First-principles data

Ga0.933Au0.067Sb (space group #216), random solid solution by r2SCAN+rVV10 (remark: Its Au was calculated without spin, though such an ion may have a moment. In our three tests the state with spin was the lower, so these values may be a wrong state's) → average volume per atom 28.4 Å3/atom
bixbyite-type Fe2O3 by r2SCAN+U → average volume per atom 10.4 Å3/atom; vs observed: Fe2O3 (R-3c): volume = 10.04 Å³/atom (diffraction)
K4Ni3O6 (space group #1) by r2SCAN+U → average volume per atom 16.2 Å3/atom
MgSiP1.267As0.733 (space group I-42d), random alloy by DFT (r2SCAN) → average volume per atom 21.7 Å3/atom
Hf0.75Mo0.25O2 (space group #14), random solid solution by DFT (r2SCAN) → average volume per atom 11.3 Å3/atom
V0.25Ta0.75B2 (space group #191), random solid solution by DFT (r2SCAN) → average volume per atom 8.8 Å3/atom
TlAuSe6 (space group #2) by r2SCAN+rVV10 → average volume per atom 28.4 Å3/atom
Cu2Ga2Se3S (space group #5) by DFT (r2SCAN) → average volume per atom 21.0 Å3/atom
double perovskite Ca2CrSbO6 by r2SCAN+U → average volume per atom 11.5 Å3/atom
SrIn0.25Y1.75O4 (space group Pnma), random alloy by DFT (r2SCAN) → average volume per atom 14.5 Å3/atom
BaCu8P4 (space group #87) by DFT (r2SCAN) → average volume per atom 15.2 Å3/atom; vs observed: volume = 15.49 Å³/atom (diffraction)
TaHS2 (space group #160) by r2SCAN+rVV10 → average volume per atom 15.2 Å3/atom
RuSi0.891Ge0.109 (space group #198), random solid solution by DFT (r2SCAN) → average volume per atom 13.2 Å3/atom
Ba4Zr3TiO12 (space group #123) by DFT (r2SCAN) → average volume per atom 14.4 Å3/atom
GaAlSe3 (space group #36) by r2SCAN+rVV10 → average volume per atom 22.9 Å3/atom
TiTe1.476Se0.524 (space group #164), random solid solution by r2SCAN+rVV10 → average volume per atom 26.2 Å3/atom
PtV2Se6 (space group #12) by r2SCAN+rVV10 → average volume per atom 20.8 Å3/atom
Lu0.25Sc0.75Ag4 (space group #87), random solid solution by DFT (r2SCAN) → average volume per atom 18.0 Å3/atom
AgNi(SO4)2 (space group #148) by DFT (r2SCAN) → average volume per atom 11.4 Å3/atom
ZnSe0.109S0.891 (space group F-43m), random alloy by DFT (r2SCAN) → average volume per atom 19.9 Å3/atom
Ge0.5Ir0.5O2 (space group #136), random solid solution by DFT (r2SCAN) (remark: Its Ir was calculated without spin, though such an ion may have a moment. In our three tests the state with spin was the lower, so these values may be a wrong state's) → average volume per atom 10.0 Å3/atom
Cu0.75Ag0.25CrSe2 (space group #160), random solid solution by DFT (r2SCAN) → average volume per atom 19.6 Å3/atom
Nb3Te0.25Sn0.75 (space group #223), random solid solution by DFT (r2SCAN) → average volume per atom 18.6 Å3/atom
BaLu2O4 (space group #62) by DFT (r2SCAN) → average volume per atom 14.8 Å3/atom
zinc-blende CdTe (space group F-43m) by r2SCAN+rVV10 → average volume per atom 34.6 Å3/atom; vs observed: volume = 34.01 Å³/atom (diffraction)
Zn2SnO4 (space group #91) by DFT (r2SCAN) → average volume per atom 11.6 Å3/atom
PtTe0.48S1.52 (space group P-3m1), random alloy by r2SCAN+rVV10 → average volume per atom 21.2 Å3/atom
Cd0.5Mg0.5SiAs2 (space group I-42d), random alloy by DFT (r2SCAN) → average volume per atom 23.7 Å3/atom
ScTaN2 (space group #194) by DFT (r2SCAN) → average volume per atom 10.7 Å3/atom
CaC2S2O6F6 (space group #148) by r2SCAN+rVV10 → average volume per atom 14.5 Å3/atom
Sc0.5Dy0.5AlO3 (space group #62), random solid solution by DFT (r2SCAN) → average volume per atom 9.8 Å3/atom
Rh2Ge (space group Pnma) by DFT (r2SCAN) → average volume per atom 13.9 Å3/atom; vs observed: volume = 13.73 Å³/atom (diffraction)